Formula; Space group; experimental value; Theory; V/N [Å³ per atom]
SrIrSi; P4/nmm; -; r²SCAN; 25
CuTaS3; Pnma; volume 19.80 Å³/atom (diffraction); r2SCAN+rVV10; 19
LaOI (lanthanum oxyiodide); P4/nmm; volume 26.12 Å³/atom (diffraction); rev-vdW-DF2; 26
BeCN2; I-4m2; -; HSE06; 9
Ag2TiSe3; Fmm2; -; HSE06+D3; 26
Ca2LuCu4; R-3m; -; r²SCAN; 23
Li2LuScO4; I-4m2; -; PBE0; 11
Mn3Pd4Sn; I4/mmm; -; r²SCAN; 16
K4S5; Cm; -; HSEsol; 28
Mg2MnP2; Fdd2; -; r²SCAN; 21
Cs2RbAu3; P-3m1; -; r²SCAN; 38
Cs2Fe5O9; P-3m1; -; r2SCAN+rVV10; 14